DFT results

crystal	symmetry	system	theory	remark	result	experimental value
trigonal AgGaSeTe	P3m1	-	PBEsol+D3(BJ)	doubtful: it includes the strain energy of another functional's geometry	enthalpy of formation 0.1 eV/atom	-
orthorhombic BaPbTi2O6	Pmm2	strained +4.5% in shear between [001] and [010]	DFT (PBEsol)	-	electron effective mass 0.73 m₀	-
orthorhombic AuO2Cl	Cmcm	at 1.5 GPa	DFT (PBE)	-	density of states within about 0.2 eV of the Fermi energy 0.553 states/eV per atom	-
trigonal CaMg2Sb2	P-3m1	-	PBE+D3(BJ)	-	c33 73.50 GPa; c44 31.91 GPa; Poisson's ratio from the Hill-averaged bulk and shear moduli 0.235; longitudinal wave speed cL in a polycrystal 4.543 km/s; transverse sound velocity vt of the polycrystalline aggregate 2.675 km/s; Debye temperature (elastic) 293.0 K	longitudinal speed of sound 4.33 km/s (polycrystal), transverse speed of sound 2.716 km/s (polycrystal)
rhombohedral ordered PbSe0.5Te0.5	R-3m	at 0.5 GPa	DFT (PBEsol)	-	a 4.416 Å; cell length c 21.61 Å; volumetric mass density 8.478 g/cm^3; mean nearest-neighbour (NN) spacing 3.088 Å; shortest Pb–neighbor distance in the first coordination shell 3.054 Å; largest Pb–ligand distance in the first coordination shell 3.192 Å	-
NbSiC2	P63mc	-	r2SCAN meta-GGA	-	volume per atom 12 Å³/atom	-
orthorhombic WVO4	Cmmm	-	WC	-	density of states within about 0.2 eV of the Fermi energy 0.499 states/eV per atom; spin polarization near EF 33.81 %; largest atomic spin magnetic moment 1.468 μB	-
monoclinic ordered Ba0.25Ca0.75O	C2/m	-0.75% equibiaxial strain in (010)	rigid-ion Morse (force field)	-	strain energy 0.885 meV atom⁻¹; average in-plane stress (tensile positive) -1.264 GPa	-
TiFePt2Ni4	Pmmm	-	DFT-LDA	-	volumetric mass density 12.68 g/cm^3; mean nearest-neighbour (NN) spacing 2.543 Å; a 3.599 Å; unit-cell edge length b 3.643 Å; cell length c 7.280 Å; mean distance between the titanium site and the 12 closest atoms 2.580 Å	-
monoclinic Ti7NbN8	C2/m	-	SevenNet-l3i5 (machine-learned potential)	-	bulk modulus K 298 GPa	-
ZnS	-	sheet	DFT (PBE)	-	ionisation energy 6.1 eV	-
orthorhombic RuV2WO10	Pmn21	-	DFT (PBE)	-	enthalpy of formation -1.8 eV/atom	-
monoclinic CsV4O8	Cm	-	PBE+U	-	net magnetization 0.4 μ_B/atom	-
orthorhombic ordered Ge0.5Si0.5O2	Cmmm	+1.6% (001) biaxial strain, out-of-plane dimension fixed	HSE06@PBE	-	calculated direct gap Eg,dir 4.273 eV	-
GaAl2As3	P3m1	-	r2SCANh	-	calculated band gap 1.9 eV	-
Co	Fm-3m	-2.4% biaxial strain in the (001) plane	PET-OMat-S (machine-learned potential)	-	strain energy 9.873 meV atom⁻¹; average in-plane stress (tensile positive) -6.244 GPa	-
B2 HfCo	Pm-3m	-	DFT-LDA	not the ground state	bulk modulus K 194 GPa	-
tetragonal Cu2ZnPbS4	I-4	-	DFT (PBEsol)	-	enthalpy of formation -0.4 eV/atom	-
triclinic Li3Te4TaO12	P1	-	HSE06@PBE	-	calculated band gap 4.3 eV	-
orthorhombic AsFeO2S	Pmm2	-	rev-vdW-DF2	-	volume per atom 14 Å³/atom	-
rhombohedral Hf7CN6	R-3m	+2% equibiaxial strain in (0001)	SCAN	-	calculated band gap 0.0 eV	-
rhombohedral Sn5Si9	R3m	-	PET-OMAD-S (machine-learned potential)	-	volume per atom 25 Å³/atom	-
cubic CsO4Cl	F-43m	-	PBE+D3(BJ)	-	volume per atom 21 Å³/atom	volume 21.01 Å³/atom (diffraction)
monoclinic SiO2	Cc	-3.6% [010] uniaxial strain	r2SCAN meta-GGA	-	a 5.099 Å; unit-cell edge length b 8.299 Å; cell length c 8.175 Å; volumetric mass density 2.311 g/cm^3; mean nearest-neighbour (NN) spacing 1.607 Å; shortest Si–neighbor distance in the first coordination shell 1.601 Å	SiO2 (Cc): a = 18.54, b = 4.99, c = 23.83 Å (X-ray diffraction, on the paper's own axes); unstrained SiO2 (low tridymite (monoclinic), Cc): density 2.26 g/cm³
hexagonal GaP	-	+1.6% equibiaxial strain in (10-10)	GFN1-xTB (tight binding)	-	volume per atom 23 Å³/atom	unstrained GaP (F-43m): volume 20.24 Å³/atom (diffraction)
double perovskite Sr2MgWO6	I4/m	-	LDA+U	-	electron effective mass 1.11 m₀	-
TiCo2NiSi2	Pmc21	+3% uniaxial strain along [100], other dimensions held	DFT (PBEsol)	doubtful	strain energy 8.725 meV atom⁻¹	-
tetragonal Sb2Sr2CaCu2O8	I4/mmm	-	DFT-LDA	-	enthalpy of formation -2.1 eV/atom	-
orthorhombic InGa2Sb3	Imm2	-	DFT-LDA	-	mean nearest-neighbour (NN) spacing 2.649 Å; a 4.377 Å; unit-cell edge length b 13.13 Å; cell length c 6.194 Å; mean distance between the antimony site and the 4 closest atoms 2.683 Å	-
In2SbP	P-4m2	on the lattice of In2AsP	WC	doubtful: the gap is so narrow that the bands may be crossed or inverted	calculated direct gap Eg,dir 0.075 eV	-
trigonal Cd4Hg2SeS5	P3m1	-	DFT (PBE)	-	volume per atom 27 Å³/atom	-
hexagonal MoVS4	P-6m2	-	PBE+D3(BJ)	-	volume per atom 17 Å³/atom	-